formula, symmetry, system, method, remark, result, measured
ordered Si0.5Ge0.5, "R-3m, #166", "biaxially strained by +1.5% in the (0001) plane, cell otherwise fixed", PBEsol, -, "energy relative to the unstrained cell 6.043 meV/atom; mean in-plane stress, positive in tension 2.921 GPa", -
famatinite (Cu3SbS4), -, -0.75% isotropic strain within the (001) plane, MACE-MPA-0 (machine-learned potential), -, "energy relative to the unstrained cell 0.407 meV/atom; mean in-plane stress, positive in tension -0.436 GPa", -
NaCl-type zirconium monoarsenide, -, -, PBEsol, -, volume 20 Å³ per atom, ZrAs (P63/mmc): volume = 20.16 Å³/atom (diffraction)
alpha-cristobalite silica, -, +2.4% [100] uniaxial strain, non-SCC DFTB (tight binding), -, "energy relative to the unstrained cell 1.720 meV/atom; uniaxial stress, positive in tension 1.723 GPa", -
rhombohedral aluminum carbide, "R-3m, #166", -3% isotropic strain within the (0001) plane, PBE, without LO-TO splitting, top optical phonon 839 cm⁻¹, "unstrained Al4C3 (R-3m): highest zone-centre phonon = 864.4 cm⁻¹ (powder, Raman)"
ordered WTe0.5Se1.5, -, two-dimensional crystal, PBEsol, -, mean distance to the nearest neighbour 2.555 Å; height between the outermost atoms 3.560 Å; lattice constant a 3.328 Å; lattice constant b 5.751 Å; mean distance from the Te site to its 3 nearest neighbours 2.705 Å, -
ordered Ba0.5Sr0.5TiO3, "Amm2, #38", "+1.5% strain along [001], no Poisson relaxation", rigid-ion Morse (force field), doubtful, "energy relative to the unstrained cell 1.966 meV/atom; uniaxial stress, positive in tension 3.288 GPa", -
Ga2Al2AsN3, "Fmm2, #42", -, HSE06@PBE, -, calculated band gap 1.4 eV, -